DFT results

Experimentally, EuMnO3 (Pnma) has a bulk modulus of 185 GPa (orthorhombic, synchrotron XRD). Calculations on EuMnO3 (space group Pnma) with B3LYP yield a bulk modulus of 137 GPa.
Calculations on Ni3Sn4 (space group C2/m) with OFR2 yield an elastic constant C33 of 187 GPa, an elastic constant C44 of 67.7 GPa and an elastic constant C66 of 50.7 GPa.
Measurements on MgWO4 (P2/c) find a bulk modulus of 160 GPa (wolframite, powder, high-pressure x-ray diffraction). With LAK, we obtain for wolframite-type MgWO4 (space group P2/c) a bulk modulus of 152 GPa.
In the lab, Bi2Ga4O9 (Pbam) shows a = 7.64, b = 8.114, c = 5.794 Å (293 K, diffraction, on the paper's own axes). With BEEF-vdW, we obtain for mullite-type Bi2Ga4O9 a lattice constant a of 8.090 Å, a lattice constant b of 8.508 Å and a lattice constant c of 6.023 Å.
Measurements on MoSi2 (I4/mmm) find a shear modulus of 166.5 GPa (tetragonal, about 96% dense, 6.041 g/cc), a Young's modulus of 407 GPa (ceramic, 5% porosity), a Poisson's ratio of 0.15 (single crystal, ultrasonic pulse echo at room temperature), a C11 of 417 GPa, a C12 of 104.2 GPa and a C13 of 83.8 GPa. Calculations on α-moly disilicide (space group I4/mmm) with optB86b-vdW yield an isotropic shear modulus of 181 GPa, an isotropic Young's modulus of 421 GPa, an isotropic Poisson's ratio of 0.161, an elastic constant C11 of 397 GPa, an elastic constant C12 of 113 GPa and an elastic constant C13 of 88.5 GPa.
As measured, Fe2SiO4 (Pnma) has a formation enthalpy of -343.7 kcal/mol (298 K). Calculations on Fe2SiO4 (space group Pnma) with optB88-vdW yield a formation energy of -1.85 eV/atom.
In experiments on Co4Nb2O9 (P-3c1), the volume is 10.93 Å³/atom (297 K, diffraction). Calculations on Co4Nb2O9 (space group P-3c1) with HSEsol yield a volume of 10.5 Å³/atom.
In experiments on BaSe (Fm-3m), the highest zone-centre phonon is 100 cm⁻¹ (infrared reflection TO mode). With LAK, we obtain for rock-salt BaSe (space group Fm-3m) (remark: without LO-TO splitting) a highest zone-center phonon frequency of 106 cm-1.
Experimentally, TiNi (P21/m) has a volume of 13.69 Å³/atom (diffraction). Calculations on B2 nickel titanium with DFT-LDA yield a volume of 12.7 Å³/atom.
Measurements on HfC (Fm-3m) find a shear modulus of 193 GPa (B1 NaCl), a Young's modulus of 424.4 GPa (ceramic, 298 K, sample density 11.94 g/cm3), a Poisson's ratio of 0.17 (298 K), a C11 of 500 GPa and a C12 of 114 GPa (B1 NaCl, 298 K). With r²SCAN, we obtain for rock-salt hafnium monocarbide (space group Fm-3m) an isotropic shear modulus of 197 GPa, an isotropic Young's modulus of 468 GPa, an isotropic Poisson's ratio of 0.191, an elastic constant C11 of 534 GPa, an elastic constant C12 of 113 GPa and an elastic constant C13 of 113 GPa.
Calculations on Gd(NO3)(OH)2 (space group P21) with RPBE (remark: it relaxed far from the starting structure) yield a spin moment of Gd of 6.85 μB.
Calculations on caesium silver bismuth chloride double perovskite with PBE+D3 yield a bulk modulus of 27 GPa.
In the lab, Co2B (I4/mcm) shows a saturation moment per atom of 0.507 μB (printed per 3d atom). With optB86b-vdW, we obtain for dicobalt boride (Co2B) (space group I4/mcm) a net magnetic moment of 0.65 μB/atom.
Measurements on CuGaSe2 (I-42d) find a = 5.61, c = 11 Å (chalcopyrite, 298 K). With vdW-DF3-opt2, we obtain for chalcopyrite CuGaSe2 (space group I-42d) a lattice constant a of 5.633 Å and a lattice constant c of 11.178 Å.
In experiments on NaGe3P3 (Pmc21), the optical gap is 2.06 eV (at an unstated temperature, by diffuse reflectance). Calculations on NaGe3P3 (space group Pmc21) with LAK yield a calculated band gap of 1.58 eV.
Calculations on zinc cobaltite (ZnCo2O4) (space group Fd-3m) with r²SCAN yield a formation energy of -1.50 eV/atom.
With PBE0, we obtain for barium zinc diphosphate (BaZnP2O7) (space group P-1) an electronic permittivity of 2.71.
Measurements on SmNbO4 (C2/c) find a static permittivity of 17.3 (polycrystal, 95.6% dense, Hakki-Coleman microwave resonator). Calculations on samarium orthoniobate (SmNbO4) (space group C2/c) with B3LYP yield a static dielectric constant of 15.7.
In experiments on HfO2 (P21/c), the band gap is 5.8 eV (monoclinic). Calculations on monoclinic HfO2 (space group P21/c) (on the r2SCAN structure) with PBE0 yield a calculated band gap of 6.45 eV.
Calculations on Na3Sn2ClF6 (space group R-3c) with RPBE yield a volume of 20.6 Å³/atom.
Measurements on ZrIrSn (P-62m) find a volume of 18.88 Å³/atom (diffraction). With HSE06+D3, we obtain for ZrIrSn (space group P-62c) a volume of 18.2 Å³/atom.
With RPA, we obtain for HfRh (space group Pm-3m) (on the r2SCAN structure) a cohesive energy of 6.84 eV per atom.
As measured, V2O3 (R-3c) has an ordered moment of 1.2 μB (for V). With revPBE+D3, we obtain for karelianite (vanadium trioxide) a spin moment of V of 1.12 μB.
Experiment gives AgAuTe4 (P2/c) a highest zone-centre phonon of 158 cm⁻¹ (300 K, polarized Raman). Calculations on sylvanite AgAuTe4 with rVV10 (remark: without LO-TO splitting) yield a highest zone-center phonon frequency of 155 cm-1.